Calculated properties

Calculations on hexagonal BaAgSn in P-6m2 with PBEsol yield a V/N of 30 Å³/atom.
Calculations on SiSn in Cm (at 6 GPa) with HSEsol yield a V/N of 24 Å³/atom.
With HSE06, we obtain for CuAlSe2 in P3m1 a V/N of 22 Å³/atom. Experiment gives CuAlSe2 (I-42d) a volume of 21.54 Å³/atom (diffraction).
With r2SCAN+D3(BJ), we obtain for orthorhombic niobium pentoxide in Pmmn a V/N of 14 Å³/atom. In the lab, Nb2O5 (C2/c) shows a volume of 11.91 Å³/atom (diffraction).